Calculated properties

With r2SCAN meta-GGA, we obtain for SrCu8Au4Zn (space group I4/mcm) an intrinsic resistivity at 300 K of 10 μΩ cm.
Calculations on CrB-type calcium monosilicide (space group Cmcm, No. 63) with r2SCAN meta-GGA yield an intrinsic resistivity at 300 K of 37 μΩ cm. Measurements on it find a resistivity of 282 μΩ cm (polycrystal, 273 K).